First-principles data

With r2SCAN, we obtain for langbeinite-type Rb₂Cd₂Be₃F₁₂ a volume of 14.8 Å³ per atom. As measured, Rb2Cd2Be3F12 (P213) has a volume of 14.74 Å³/atom (diffraction).

Calculations on orthorhombic TaRu (space group Cmmm) with r2SCAN yield a mean Bader charge (Ta) of 1.20 e and a mean Bader charge (Ru) of -1.20 e.